DFT results

Compound; Symmetry; Case; Functional; Volume per atom [Å3/atom]; lab value
RhCo3; Imm2; -; GGA-PBEsol; 11.3; -
Mo3RuIrPt; Amm2; under uniaxial strain of -1.2% in the [001] direction; PET-OMat-S (machine-learned potential); 15.0; -
MgZrPd2; Cmmm; -; GGA-PBEsol; 16.9; -
KAlSiO4; I-4; under biaxial strain of -1.5% in the (001) plane; r²SCAN; 15.1; unstrained KAlSiO4 (P63): volume = 14.32 Å³/atom (diffraction)
CrMoFe2As4; Pm; -; PET-OMat-S (machine-learned potential); 15.0; -
L12 TiAl3; Pm-3m; -1% uniaxial strain along [110]; HSE; 15.4; -
barium metaniobate (BaNb2O6); Pmma; under biaxial strain of -0.8% in the (010) plane; PET-MAD-S 1.6+D3(BJ) (machine-learned potential); 13.7; unstrained BaNb2O6 (P21/c): volume = 13.86 Å³/atom (diffraction)
wurtzite cadmium oxide; P6_3mc; relaxed from Cmc2_1; HSE; 16.5; CdO (Fm-3m): volume = 12.94 Å³/atom (diffraction)
Ti3NbRu2; P4/mmm; -; PET-OMat-S (machine-learned potential); 15.6; -
Y2SSe2; C2/m; -; GGA-PBEsol; 26.7; -
YScTa2O8; I-4; -; MACE-MPA-0 (machine-learned potential); 12.1; -
SrNiGe2; Cmcm; -; r²SCAN; 19.7; -